Computed values

PtAs₂ (P-3m1), P31m before relaxation
functional: MACE-MPA-0 (machine-learned potential)
remark: doubtful: it includes the strain energy of another functional's geometry
ΔE relative to the pyrite structure: 360.3 meV/atom

Hf₂SSe₃ (P3m1), under biaxial strain of +2% in the (0001) plane
functional: GW (G0W0 from LDA)
computed smallest direct gap: 1.946 eV
measured: unstrained Hf2SSe3 (alloy, P-3m1): band gap 1.35 eV (300 K, optical absorption edge)

In₈WSSe₆ (P3m1)
functional: rVV10
lattice parameter along the a axis: 4.058 Å
lattice constant c: 32.97 Å
volumetric mass density: 5.681 g/cm3
nearest-neighbor distance averaged over all atoms: 2.680 Å

galena (PbS), (001)-plane biaxial strain: +2.25%, cell clamped out of plane
functional: PBE
remark: without LO-TO splitting
top zone-centre optical mode: 29 cm^-1
measured: unstrained PbS (Fm-3m): highest zone-centre phonon 65.04 cm⁻¹ (300 K, zone-centre TO phonon)

half-Heusler MnCoTe
functional: LDA
formation energy per atom: 0.0 eV/atom

1T-TiSe2 (P-3m1), at 1.5 GPa
functional: PBE+D3(BJ)
mean density of states in a window of roughly ±0.2 eV centred on EF: 0.315 states/eV per atom
⟨vF⟩: 4.418 10⁵ m/s

InGaAlN3 (P3m1), +2.4% uniaxial strain along [11-20]
functional: HSE06@PBE
computed smallest direct gap: 1.812 eV

PtCu₄ (Immm)
functional: PBEsol
d_max from Pt to its first coordination shell: 2.664 Å

Pt3TeSe5 (Cm), +1.6% biaxial strain in the (010) plane
functional: PBE+D3(BJ)
volume per atom: 21 Å³/atom

ZrSi2CGe2 (Imm2)
functional: PBE
remark: doubtful
mean density of states in a window of roughly ±0.2 eV centred on EF: 0.314 states/eV per atom

InTe (C2/m)
functional: PET-MAD-S 1.6+D3(BJ) (machine-learned potential)
remark: doubtful: it relaxed to a cell whose proportions differ from the given one's by over 8%
volume per atom: 32 Å³/atom
measured: InTe (Fm-3m): volume 29.22 Å³/atom (diffraction)

In₂GaAlN₄ (Cm), (001)-plane biaxial strain: +2%, cell clamped out of plane
functional: SevenNet-l3i5 (machine-learned potential)
strain energy Es: 11.04 meV/atom
average of the two in-plane principal stresses (tension taken as positive): 6.318 GPa

K₃TaNb₂O₉ (Cm), under biaxial strain of +2% in the (100) plane
functional: PBEsol
strain energy Es: 7.608 meV/atom
average of the two in-plane principal stresses (tension taken as positive): 4.841 GPa

Rh2O3(II)-type In₂O₃, under uniaxial strain of -3.6% in the [001] direction
functional: PBEsol
volume per atom: 12 Å³/atom
measured: unstrained In2O3 (R-3c): volume 12.61 Å³/atom (diffraction)

Pd₃Cu (Cmmm)
functional: PBEsol
remark: doubtful
⟨vF⟩: 3.340 10⁵ m/s

InAlAsBi (R3m)
functional: WC
remark: without LO-TO splitting
top zone-centre optical mode: 341 cm^-1

CuSnO₂ (P4mm), uniaxial [100] strain of +3%, laterally clamped
functional: PBE+D3(BJ)
computed band gap Eg: 0.0 eV

HfP2S6 (Fdd2), -0.5% biaxial strain in the (001) plane
functional: PBEsol
hole effective mass mh* harmonically averaged over directions: 1.476 mₑ
strain energy Es: 0.135 meV/atom
average of the two in-plane principal stresses (tension taken as positive): -0.083 GPa

CoAl₃ (P4/mmm)
functional: MEAM (force field)
softest optical mode frequency at q = 0 (negative if unstable): 128.1 cm^-1

hawleyite (CdS)
functional: PBE+D3(BJ)
volume per atom: 25 Å³/atom
measured: volume 24.81 Å³/atom (diffraction)

TiOF (R-3m), under biaxial strain of -0.5% in the (0001) plane
functional: PET-OMat-S (machine-learned potential)
strain energy Es: 0.158 meV/atom
average of the two in-plane principal stresses (tension taken as positive): -0.367 GPa

BeCd₂HgS₄ (Pm)
functional: PBE
softest optical mode frequency at q = 0 (negative if unstable): 29.84 cm^-1

GeTi₂O₆ (C2)
functional: r2SCAN
volume per atom: 16 Å³/atom

cubic Laves phase TiCo₂
functional: PBE
volumetric mass density: 7.439 g/cm3
nearest-neighbor distance averaged over all atoms: 2.492 Å
lattice parameter along the a axis: 6.664 Å
mean distance d_avg of the 16 nearest atoms from the Ti site: 2.793 Å
measured: a = 6.69 Å (MgCu2 type (C15))

h-BN-type MgO
functional: PBE
computed smallest direct gap: 3.295 eV
measured: MgO (rocksalt, Fm-3m): band gap 7.5 eV (direct)

Cs4Au6S5 (P31m), -1% uniaxial strain along [11-20]
functional: PET-OMat-S+D3(BJ) (machine-learned potential)
volume per atom: 32 Å³/atom
measured: unstrained Cs4Au6S5 (P31m): volume 32.04 Å³/atom (diffraction)

Pd₆Ge₂Si (P-62m), under biaxial strain of +2.4% in the (0001) plane
functional: PBEsol
mean density of states in a window of roughly ±0.2 eV centred on EF: 0.259 states/eV per atom

Sc₂AlN₃ (P-3m1), at 3 GPa
functional: PBEsol
softest optical mode frequency at q = 0 (negative if unstable): 194.8 cm^-1

Sc₂NBr₃ (Ibam), at 3 GPa
functional: SevenNet-0+D3(BJ) (machine-learned potential)
volume per atom: 20 Å³/atom

NbO₂, ultrathin sheet
functional: PBE
electron work function: 7.0 eV

InN (P-6m2)
functional: PET-OMAD-S (machine-learned potential)
formation energy per atom: 0.5 eV/atom
measured: InN (wurtzite, P63mc): formation enthalpy -21 kJ/mol (298 K)

YAlN₂ (I4₁/amd)
functional: PBE
volume per atom: 12 Å³/atom